DFT results

DFT (LDA) gives W2BeB (space group Amm2) an attenuation length at a wavelength of 30.4 nm from time-dependent DFT of 17.2 nm, an attenuation length at a wavelength of 58.4 nm from time-dependent DFT of 6.1 nm, a R(30.4 nm) from TDDFT of 0.53 % and a R(58.4 nm) from TDDFT of 44.7 %.
DFT (r2SCAN) predicts that Ce<sub>3</sub>Nd<sub>2</sub>O<sub>9</sub> (cerium neodymium oxide) (space group I-4m2) has an atomic volume of 14.9 Å^3/atom.
DFT (r2SCAN) predicts that NaFr<sub>2</sub>AsI<sub>6</sub> (space group Fm-3m) has a net magnetic moment μ of 0.00 μB/atom.
Experimentally, MnPt5As (P4/mmm) has a saturation moment per atom of 0.5059 μB (tetragonal MgPt5As-type, powder, 1.8 K, field-dependent magnetisation). DFT (r2SCAN) predicts that MnPt<sub>5</sub>As (manganese platinum arsenide) (space group P4/mmm) has a net magnetic moment μ of 0.68 μB/atom.
DFT (r2SCAN) gives half-Heusler SnAuMg an Allen-Dynes logarithmic average frequency ω<sub>ln</sub> calculated with the r2SCAN functional of 12.2 meV and a twice the first moment of the Eliashberg function α²F(ω) in r2SCAN of 83 meV².
DFT (r2SCAN) gives Li<sub>3</sub>NbO<sub>4</sub> (lithium niobium oxide) (space group Fmm2) an E<sub>f</sub> of -2.57 eV per atom.
DFT (r2SCAN) predicts that LiScS<sub>2</sub> (lithium scandium sulfide) (space group P-3m1) has an atomic volume of 18.1 Å^3/atom.
DFT (r2SCAN) predicts that CuNbS<sub>2</sub> (copper niobium sulfide) (space group P6<sub>3</sub>/mmc) has a calculated VBM–CBM gap of 0.79 eV.
DFT (r2SCAN) gives BiYSb<sub>2</sub>O<sub>8</sub> (space group C2) a net magnetic moment μ of 0.00 μB/atom.
r2SCAN+rVV10, harmonic gives Rh3Te4 (space group C2/m) (element: Te) a minimum optical phonon frequency at q = 0 (r2SCAN, imaginary given as negative) of 72 cm^-1, a highest zone-centre mode frequency from r²SCAN, neglecting LO–TO splitting of 197 cm^-1, a lowest r2SCAN phonon frequency at zone-boundary points q = G/2 (negative if imaginary) of 43 cm^-1, a softest unstable phonon frequency calculated with the r2SCAN functional (negative, or 0 if there is none) of 0 cm^-1, a phonon cutoff frequency from r2SCAN of 197 cm^-1 and a mean phonon wavenumber at the r²SCAN level of 133 cm^-1.
DFT (r2SCAN) gives InGeSbO<sub>6</sub> (space group P312) a volumetric mass density of 6.60 g cm⁻³, an energy above the convex hull of competing phases of 14 meV per atom and a cohesion energy of 4.62 eV per atom.
r2SCAN+rVV10 predicts that CaCu<sub>4</sub>As<sub>2</sub> (calcium copper arsenide) (space group R-3m) has a calculated VBM–CBM gap of 0.00 eV.
DFT-PBEsol predicts that wurtzite LiF has a minimum principal strain per unit electric field along the polar axis of -13.2 pC/N, a max. thickness-shear k² of 32.2 %, a highest e<sub>31</sub>,f of a substrate-clamped film of 1.00 C/m2 and a largest ratio of the squared effective piezoelectric coefficient e<sub>31</sub>,f to the absolute permittivity of 17.0 GPa.
anisotropic Eliashberg theory in PBEsol gives Be<sub>2</sub>Li<sub>3</sub>GeSi (space group R3m) a superconducting critical temperature T<sub>c</sub> (anisotropic Migdal–Eliashberg) of 3.5 K.
r2SCAN+rVV10 predicts that CsLi(N3)2 (space group P21/m) has an energy above the convex hull of competing phases of 37 meV per atom.
DFT (r2SCAN) predicts that YTiNbO6 (space group P21/c) has an atomic volume of 11.7 Å^3/atom.
hybrid DFT (HSE06) predicts that NaZnAs (sodium zinc arsenide) (space group Pnma) has a calculated minimum vertical gap between the valence and conduction bands of 1.22 eV.
DFT (r2SCAN) predicts that NbCaO<sub>2</sub>N (space group Cc) has an E<sub>f</sub> of -2.53 eV per atom.
DFT (r2SCAN) gives Li<sub>3</sub>NaSiO<sub>4</sub> (space group I4<sub>1</sub>/a) an E<sub>f</sub> of -2.51 eV per atom.
DFT (r2SCAN) gives MgRhSb (magnesium rhodium antimonide) (space group F-43m) an Allen-Dynes logarithmic average frequency ω<sub>ln</sub> calculated with the r2SCAN functional of 12.5 meV, a defect-free London length λ<sub>L</sub> of 36 nm, a coherence length ξ of the defect-free superconductor calculated with the r2SCAN functional of 719 nm, a relative width of the superconducting gap distribution on the Fermi surface (r2SCAN functional) of 34 % and a twice the first moment of the Eliashberg function α²F(ω) in r2SCAN of 122 meV².
DFT (r2SCAN) predicts that Na<sub>2</sub>CuBi intermetallic (space group Cmcm) has an atomic volume of 25.7 Å^3/atom.
rev-vdW-DF2 predicts that TlAs<sub>4</sub>O<sub>6</sub>Br (space group P6/mmm) has an atomic volume of 18.5 Å^3/atom.
In the lab, BiSBr (Pnma) shows a density of 6.83 g/cm³ (298 K, X-ray). vdW-DF-cx gives demicheleite-(Br) (BiSBr) a volumetric mass density of 6.66 g cm⁻³ and an energy above the convex hull of competing phases of -33 meV per atom.
DFT-PBEsol predicts that ZnB₂N₂ (space group P3̄m1, #164) has an atomic volume of 11.0 Å^3/atom.